Q: What does r2SCAN give for FeBe2 (P3m1)?
A: The volume is 8.8 Å³/atom.
As measured, FeBe2 (P63/mmc) has a volume of 8.84 Å³/atom (diffraction).

Task: estimate the r2SCAN result for a neutral O vacancy in AgAlO2 (Pna21).
Answer: change of the net moment by a vacancy 0.00 μB

Task: estimate the HSE06 result for monoclinic CaH8Mg3Ni2 (P2_1, no. 4).
Answer: calculated band gap 2.26 eV

Q: What does r2SCAN give for a (0 1 0) slab of monoclinic N8Na8SrW2Zn (C2, no. 5) (remark: may be polar)?
A: The surface energy is 0.68 J/m2.